[HSE06] Cu₂HgSiSe₂S₂ (space group C2, No. 5): calculated E_g^dir = 1.23 eV
[r²SCAN+rVV10] La₂MgSiN₄ (space group P3₁21, No. 152): calculated E_g^dir = 2.98 eV
[HSE06] Li₃La₃Sb₄ (space group I4̄3d, No. 220): calculated E_g^dir = 0.62 eV, calculated SOC-corrected band gap = 0.45 eV
[HSE06] magnesium chromate(VI) (space group Pnma, No. 62): calculated E_g^dir = 4.09 eV
[HSE06] SrSmGaO₄ (space group Pna2₁, No. 33) (remark: 4f levels left out): calculated E_g^dir = 5.41 eV
[HSE06] BiCuOS (space group P4/nmm): calculated E_g^dir = 1.65 eV, calculated SOC-corrected band gap = 1.06 eV; vs experimental value: band gap = 1.1 eV (tetragonal ZrCuSiAs type, powder, 300 K, UV-Vis diffuse reflectance)
[HSE06] CuTaO3 (space group R-3c): calculated E_g^dir = 2.14 eV, calculated SOC-corrected band gap = 2.06 eV; vs experimental value: band gap = 2.23 eV (powder, diffuse reflectance)
[r2SCAN] Sr2CoNbO6 (space group Fm-3m): calculated E_g^dir = 1.57 eV
[HSE06] Ho2Sn2O7 (space group Fd-3m) (remark: 4f levels left out): calculated E_g^dir = 4.59 eV, calculated SOC-corrected band gap = 4.57 eV
[HSE06] CsLuSi4Te10 (space group I-4): calculated E_g^dir = 2.40 eV, calculated SOC-corrected band gap = 2.39 eV
[HSE06] LiGdAg2Ir2(SO4)6 (space group Cc): calculated E_g^dir = 4.09 eV
[r²SCAN+U] KMo₂(PO₄)₃ (space group P2₁2₁2₁, No. 19): calculated E_g^dir = 1.29 eV
[HSE06] Be₄As₂O (space group R3̄, No. 148): calculated E_g^dir = 2.38 eV, calculated SOC-corrected band gap = 2.38 eV
[HSE06] Sr2Pb5Cu2S8 (space group Cccm): calculated E_g^dir = 1.70 eV
[r²SCAN+rVV10] Pb2SeS (space group Amm2): calculated E_g^dir = 1.26 eV; vs experimental value: PbS0.5Se0.5 (alloy, Fm-3m): band gap = 0.33 eV (300 K)
[HSE06] LiMg₂ZnInO₅ (space group Cm, No. 8): calculated E_g^dir = 4.58 eV
[HSE06] FeSe2 (space group Pa-3): calculated E_g^dir = 1.52 eV
[HSE06] Ce2Rh2O7 (space group Fd-3m): calculated E_g^dir = 1.69 eV
[HSE06] Li₂BaSrP₂ (space group P3̄m1, No. 164): calculated E_g^dir = 1.85 eV, calculated SOC-corrected band gap = 1.65 eV, D_calc = 3.52 g/cm^3, E_hull (compound itself excluded from the hull) = 0 meV/atom
[HSE06] aluminium oxide hydroxide (space group C2/m, No. 12): calculated E_g^dir = 6.82 eV
[r2SCAN] Ag₂ZrO₄ (space group I4₁/a, No. 88): calculated E_g^dir = 0.41 eV
[HSE06] wurtzite zinc monoxide (space group P6₃mc, No. 186): calculated E_g^dir = 2.52 eV; vs experimental value: band gap = 3.44 eV
[HSE06] Mg2GeO4 (space group Fd-3m): calculated E_g^dir = 5.25 eV, calculated SOC-corrected band gap = 5.24 eV, D_calc = 4.39 g/cm^3, E_hull (compound itself excluded from the hull) = -14 meV/atom; vs experimental value: density = 4.389 g/cm³ (spinel, single crystal, 298 K); Mg2GeO4 (spinel, Fd-3m): optical gap = 5.1 eV (film, spectroscopic ellipsometry)
[HSE06] CsTaN2 (space group I-42d): calculated E_g^dir = 3.32 eV; vs experimental value: CsTaN2 (Fd-3m): band gap = 2.2 eV (powder, diffuse reflectance)